First-principles data

At the vdW-DF3-opt1 level, trigonal Ba3Ga2WO9 (P-3m1, trigonal) (fixed Ba3In2WO9 cell) shows a calculated electronic band gap of 1.8 eV.
According to DFT (LDA), Ga3Al4P7 (I-4m2) (on the lattice of Ga3Al4As7) has a calculated electronic band gap of 1.4 eV.
At the PBEsol+DMFT level, tetragonal CoP (I41md, tetragonal) shows a calculated electronic band gap of 0.0 eV.
At the r2SCAN+SOC level, tetragonal Ta2CrMn (P4/mmm, tetragonal) shows a calculated electronic band gap of 0.0 eV.
At the mBJ level, monoclinic Ba3SrMg2As4 (Cm, monoclinic) shows a calculated electronic band gap of 1.5 eV.
According to B1WC, orthorhombic Mg5SSe4 (Immm, orthorhombic) ([010] axis strained uniaxially by +1.2%) has a calculated electronic band gap of 2.8 eV.
According to DFT (LDA), rhombohedral GeP (R-3m, rhombohedral) (fixed SiP cell) has a calculated electronic band gap of 0.0 eV. Experiment gives unstrained GeP (C2/m) a band gap of 0.9 eV.
According to HISS, CoCu2In2 (P3m1) (at 16 GPa) has a calculated electronic band gap of 0.0 eV.
According to HSE12, B19 TiPd (Pmma) (+2.4% biaxial strain in the (100) plane, other dimensions held) has a calculated electronic band gap of 0.0 eV.
According to hybrid DFT (HSE06), rhombohedral Si3Ge7 (R3m, rhombohedral) (+2% biaxial strain parallel to (0001), zero out-of-plane strain) has a calculated electronic band gap of 0.8 eV.
According to PBEsol+SOC, tetragonal CoPd7 (I4/mmm, tetragonal) has a calculated electronic band gap of 0.0 eV.
At the PBEsol+SOC level, trigonal GeSiCSn (P3m1, trigonal) (P = 10 GPa) shows a calculated electronic band gap of 0.0 eV.
According to hybrid DFT (HSE06), tetragonal AgMg2InO4 (I-42m, tetragonal) has a calculated electronic band gap of 2.0 eV.
According to hybrid DFT (HSE06), BaCu2TiS3Se (P1) has a calculated electronic band gap of 1.9 eV.
At the DFT-PBEsol level, tetragonal KNa4CuO2Se (P4/mmm, tetragonal) (uniaxially strained by +3% along [001], zero transverse strain) shows a calculated electronic band gap of 1.3 eV.
At the DFT (LDA) level, hexagonal YHfPt4Zn2 (P-6m2, hexagonal) shows a calculated electronic band gap of 0.0 eV.